ordered SrGa₁.₅Al₂.₅ [P2, monoclinic] by DFT (PBEsol) → lattice parameter along the a axis 6.213 Å, b 6.230 Å, c lattice constant 6.305 Å, density ρ 4.036 g cm⁻³, mean nearest-neighbour (NN) spacing 2.744 Å, lattice parameter β (conventional cell) 118.9 °
In4SiGe3O14 [R-3m], -1% uniaxial strain along [1-100] by DFT (PBE) → computed Eg (direct) 1.198 eV
CuNiCo₂ [Pmm2, orthorhombic] by DFT (PBEsol) → atomic volume 10.6 Å³ per atom
MoSSe [P3m1], +1.5% biaxial strain in the (0001) plane, other dimensions held by DFT-LDA → hole eff. mass (directional harmonic avg.) 0.725 m_0
Re₂Mn₂O₇ [Fd3̄m, cubic] by PET-OMat-S (machine-learned potential) → longitudinal sound speed in the polycrystalline material 5.982 km s⁻¹, polycrystalline shear wave velocity 3.184 km s⁻¹, elastic Debye temperature θD 461.5 K
TiPd [Pmma], at 9 GPa by DFT (PBEsol) → lattice parameter along the a axis 4.463 Å, b 2.714 Å, c lattice constant 4.755 Å, density ρ 8.895 g cm⁻³, mean nearest-neighbour (NN) spacing 2.669 Å, mean Pd-site bond distance (CN = 12) 2.730 Å [expt.: TiPd (Pmma): a = 4.55 Å (powder, X-ray diffraction, on the paper's own axes)]
BiBr [C2/m, monoclinic] by rVV10 (remark: doubtful: the gap is so narrow that the bands may be inverted) → hole eff. mass (directional harmonic avg.) 0.384 m_0
NaSbSTe [Pmm2], at 2 GPa by CHGNet 0.3.0 (machine-learned potential) → atomic volume 25.3 Å³ per atom
Mn₃SO₆ [R3̄, rhombohedral] by DFT (PBE) (remark: not the ground state) → formation energy per atom -1.11 eV/atom
GaBAsSb [P3m1, trigonal] by DFT (PBEsol) → minimum optical phonon frequency ω_min at the Γ point (imaginary modes negative) 31.49 1/cm
Sn₃Sr₂Ba₂Si₅ [Cm, monoclinic] by r2SCAN meta-GGA → lattice parameter along the a axis 13.11 Å, b 4.263 Å, c lattice constant 13.24 Å, density ρ 4.590 g cm⁻³, mean nearest-neighbour (NN) spacing 2.775 Å, lattice parameter β (conventional cell) 112.2 °
BaHfCr2O7 [Imma] by DFT (PBEsol) → atomic volume 11.7 Å³ per atom
TiVO4 [Pc], +1.5% biaxial strain in the (010) plane by DFT (PBEsol) (remark: doubtful: the average over energy may be far from the value at the Fermi level itself, and can even change the other way) → spin polarization near EF 83.85 %
V₂TiHfS₈ [Cmm2, orthorhombic] by DFT (PBE) → mean density of states in a window of roughly ±0.4 eV centred on EF 0.488 states/eV per atom, spin polarization near EF 63.16 %, maximum atom-resolved spin moment 1.070 μ_B
PdReAs [P31m, trigonal] by DFT (PBE) (remark: doubtful) → c lattice constant 4.238 Å, mean Re-site bond distance (CN = 11) 2.920 Å
TaFeBa₂O₆ [P4/mmm, tetragonal] by PET-OMat-S (machine-learned potential) (remark: not the ground state) → G_VRH 91.60 GPa, VRH-averaged elastic modulus E 226.2 GPa, c11 290.9 GPa, c12 91.03 GPa, c13 86.71 GPa, c33 194.1 GPa
Ti2NbVSe8 [Pmmm] by DFT (PBEsol) (remark: doubtful: it includes the strain energy of another functional's geometry) → formation energy per atom -0.79 eV/atom
TaDyO₄ [P2/c, monoclinic], -1% biaxial strain in the (010) plane by DFT (PBEsol) → longest Dy–X distance (X = first-shell neighbor) 2.525 Å, strain component in the direction normal to (010) 1.030 %
half-Heusler LuNiSb [F-43m] by PET-OMat-S (machine-learned potential) → formation energy per atom -0.88 eV/atom
ordered W₀.₅Mo₀.₅O₃ [P4cc, tetragonal], -0.8% biaxial strain in the (001) plane by MACE-MPA-0 (machine-learned potential) → minimum optical phonon frequency ω_min at the Γ point (imaginary modes negative) -48.67 1/cm
S [P3₁21, trigonal] by MACE-MPA-0 (machine-learned potential) (remark: doubtful: it relaxed to a cell whose proportions differ from the given one's by over 8%) → minimum optical phonon frequency ω_min at the Γ point (imaginary modes negative) 70.02 1/cm
In₂NP [R3m, rhombohedral] by PBE+D3(BJ) → atomic volume 20.6 Å³ per atom
Ge₃SSe₂ [I4/mmm, tetragonal] by optB88-vdW → atomic volume 22.7 Å³ per atom
CuGd₂O₄ [I4/mmm, tetragonal] by PW91 → maximum atom-resolved spin moment 6.886 μ_B
Hf₂SrBaO₆ [P4/mmm, tetragonal], -2% uniaxial strain along [010] by r2SCAN meta-GGA → hole eff. mass (directional harmonic avg.) 1.306 m_0, ΔE vs. the undeformed cell 4.643 meV atom⁻¹, uniaxial stress σ (positive in tension) -5.213 GPa
VMoN2 [P4/mmm], at 9 GPa by DFT (PBE) → atomic volume 9.4 Å³ per atom
ordered ZnTe₀.₇₅S₀.₂₅ [P4̄3m, cubic], -1.6% biaxial strain in the (001) plane by rSCAN → computed Eg (direct) 1.577 eV
Ga₂NP [P3m1, trigonal] by DFT (PBEsol) → minimum optical phonon frequency ω_min at the Γ point (imaginary modes negative) 89.16 1/cm
Ni₁₅Co₂FeY₆ [R3m, rhombohedral] by DFT (PBE) → maximum atom-resolved spin moment 2.260 μ_B
Hg₂MnS₃ [I4̄m2, tetragonal] by DFT (PBEsol) → computed E_gap 0.00 eV
Nb₂PbBaO₆ [P4/mmm, tetragonal], P4/mmm order with 33% unlike pairs by DFT (PBE) (remark: doubtful: it includes the strain energy of another functional's geometry) → configurational energy (Fm3̄m ordering taken as zero) 2.966 meV atom⁻¹
Sc2Se2Te [R-3m] by DFT-LDA → effective mass of electrons 0.74 m_0